GeLu<sub>2</sub>MgO<sub>6</sub> in No. 148 by HSE06 -> theoretical smallest direct gap 6.360 eV
delta-NOTa, +1.5% biaxial strain parallel to (001) by r2SCAN -> static permittivity 40.9
Ag<sub>2</sub>BaF<sub>2</sub>MgTe<sub>2</sub> in No. 99 by r2SCANh -> theoretical band gap 1.16 eV
NZr in No. 189 by r2SCAN -> volume 13.2 Å³ per atom [measured: NZr (Fm-3m): volume 11.99 Å³/atom (diffraction)]
Ca2GeSi in Amm2 by r2SCAN-L -> energy of formation -0.64 eV per atom
ordered CaS<sub>0.5</sub>Se<sub>0.5</sub> in No. 123, +1.5% biaxial strain parallel to (001) by r2SCAN0 -> theoretical band gap 4.25 eV
AgCuIn<sub>2</sub>Se<sub>4</sub> in No. 82 by optPBE-vdW (remark: without LO-TO splitting) -> top optical phonon 195 cm⁻¹
LuMgNO in No. 123 by PET-OMat-S (machine-learned potential) -> lowest optical phonon at the zone centre (negative if imaginary) 124.1 cm⁻¹
AlHPRb in No. 186 by r2SCAN+D3(BJ) -> mean electronic relative permittivity 4.904, long-wavelength refractive index (mean over directions) 2.215, birefringence (extraordinary less ordinary index) -0.326
AlCSc<sub>3</sub> in No. 194, cell parameters taken from Sc<sub>3</sub>AlO by rev-vdW-DF2 -> density of states within about 0.2 eV of the Fermi level 0.382 states/eV per atom
HfZrS3Te in P3m1 by OFR2 -> density of states within about 0.2 eV of the Fermi level 0.223 states/eV per atom
CdGa<sub>4</sub>P<sub>4</sub>Se in No. 160, [1-100], [11-20] shear strain component = +5.4% by HSE06 -> theoretical band gap 1.82 eV